Simulation summary

potassium nitride (space group P4/mmm, tetragonal) by r2SCAN+rVV10 -> maximum on-site magnetic moment 0.99 μ_B, magnetisation μ_0M 0.00 T, Fermi-level spin polarization magnitude 0.0 %, energy change from FM to the most stable non-FM ordering -63 meV per magnetic atom
Cl4 Li2 Mn1 (space group C2/m, monoclinic) by r2SCAN+rVV10 -> formation energy from the elements -1.90 eV/atom
beta-antimony tetroxide by r2SCANh -> average volume per atom 12.7 Å3/atom; vs experiment: volume = 12.66 Å³/atom (diffraction)
Bi1 O7 Re1 Te1 (space group P21, monoclinic) by DFT-HSE06 -> computed band gap 4.17 eV
CuFeCl4 (space group P-42c), element: Fe by r2SCAN+U+V (U and V by linear response) -> DFT+U+V bandgap E_g (r2SCAN functional) 1.28 eV
Al2 F9 Fe1 (space group P-3m1, trigonal) by r2SCAN+U -> magnetization M 0.00 μ_B/atom
F1 Lu1 Se1 (space group P63/mmc, hexagonal) by DFT-r2SCAN -> electronic contribution to the dielectric constant from r2SCAN 5.08
Ac1 Na1 O6 Ti2 (space group Fm-3m, cubic) by DFT-r2SCAN -> computed band gap 2.22 eV
EuSi(PO4)2 (space group C2/m) by DFT-PBEsol -> energy to promote an f electron to empty band states (Hubbard-I limit) 3.7 eV
Al1 Au1 Hf1 (space group F-43m, cubic), start: r²SCAN by G₀W₀@r2SCAN -> minimum over k of E_c(k) − E_v(k) in r2SCAN-based G0W0 1.06 eV, energy difference between the lowest direct and fundamental quasiparticle gaps (G₀W₀, r²SCAN starting point) 0.20 eV
monoclinic sodium manganese dioxide by r2SCAN+U -> computed band gap 2.18 eV
boron oxide (space group C2, monoclinic) by DFT-r2SCAN -> formation energy from the elements -2.51 eV/atom; vs experiment: B2O3 (phase not stated): formation enthalpy = -1273 kJ/mol, or -2.639 eV/atom (298 K)
Co5 H3 (space group C2/m, monoclinic) by DFT-PBE -> average volume per atom 7.5 Å3/atom
Ag1 S3 Ta1 (space group Cmcm, orthorhombic) by DFT-r2SCAN -> volumetric mass density 6.86 g/cm³, E_compound − E_competing phases 0 meV/atom, cohesive energy (E_coh) 4.74 eV/atom, electronic DOS g(E_F) 0.01 per eV per atom; vs experiment: Ag1 S3 Ta1 (phase not stated): density = 6.82 g/cm³ (orthorhombic, layered)
Cd1 Cu2 Se6 (space group Pnnm, orthorhombic) by DFT-r2SCAN -> volumetric mass density 6.13 g/cm³, E_compound − E_competing phases 37 meV/atom, cohesive energy (E_coh) 2.89 eV/atom, electronic DOS g(E_F) 0.38 per eV per atom
Cu2 Mn1 Te2 (space group R-3m, rhombohedral) by r2SCAN+rVV10 -> formation energy from the elements -0.22 eV/atom